IrSi, (100) film, about 8 Å thick, with Cu for the outermost Si | optB86b-vdW | work function 5.09 eV
SnPbSe₂(112̄0) [R3̄m], 6.5 Å film | DFT-PBE | work function 4.20 eV
hexagonal close-packed Lu(0001), 10.7 Å film | DFT-PBEsol | work function 3.45 eV; vs experimental value: Lu (P63/mmc): work function = 3.3 eV (experimental value quoted from Michaelson's 1977 compilation)
Sr₄As₂O(100) [I4/mmm], 12.0 Å film | DFT-PBE | work function 2.71 eV
InGaO2 [P3m1], sheet, 2 layers | DFT (LDA) (remark: doubtful) | work function 4.74 eV
Heusler AlRu₂Ti(110), 4.3 Å film | DFT (LDA) | work function 4.89 eV
6R-TaS₂, isolated sheet, 1 layer | optB88-vdW | work function 5.31 eV; vs experimental value: TaS2 (P63/mmc): work function = 5.6 eV
MoTiN₂(101̄0) [P3̄m1], 5.0 Å film | DFT-PBEsol | work function 4.53 eV